formula; space group; experimental value; theory; remark; V/N [Å3/atom]
CdZn2STe2; Cm; -; vdW-DF-C09; -; 28
In2ScAgPd2; I4mm; -; GGA-PBEsol; -; 18
Ti5Co3Al2; P4/mmm; -; GGA-PBEsol; doubtful: it relaxed to a cell whose proportions differ from the given one's by over 8%; 14
Co4Sb4Te3S; P1; -; r²SCAN; -; 20
Mg4Pt4Zn3In; P-43m; -; r2SCAN+D3(BJ)-ATM; -; 19
K2AgAuS2; Amm2; -; HSE; -; 26
monoclinic ScOF; -; volume = 11.46 Å³/atom (diffraction); GGA-PBEsol; -; 11
InGa3Te2Se2; P1; -; HSE06+D3; -; 29
M-type GdTaO4; C2/c; GdTaO4 (P2/c): volume = 12.61 Å³/atom (diffraction); CHGNet 0.3.0 (machine-learned potential); -; 13
SrLaZn2Si2; P-3m1; -; r2SCAN+D4; -; 23
Pt8Ga; I4/mmm; -; GGA-PBEsol; -; 15
CsYMnBr6; P312; -; GGA-PBEsol; -; 38
Nb2MoGe2; P4/mbm; -; AM05; -; 16
Li3TiCo8Si4; Pm-3m; -; GGA-PBEsol; -; 10
NiCu; I41/amd; -; GGA-PBEsol; -; 11
Sc2RuPd; P4/mmm; -; PET-MAD-S 1.6 (machine-learned potential); -; 17
FrCdI3; C2/m; -; HSE; -; 52
HfTiMoNi; P4mm; -; r²SCAN; -; 16
Ga3Al2As2P3; F222; -; r²SCAN; -; 21
Pt10NiPd; Cm; -; HSE; doubtful; 15
NbPd2Al3; P4/mmm; -; PET-OMat-S (machine-learned potential); -; 15
Co6BSiGe; P-6; -; r²SCAN; doubtful; 10
Sb4SeSTe4; Pm; -; r2SCAN+D3(BJ); -; 31
Mn; P63/mmc; Mn (I-43m): volume = 12.21 Å³/atom (298 K, diffraction); MEAM (force field); -; 12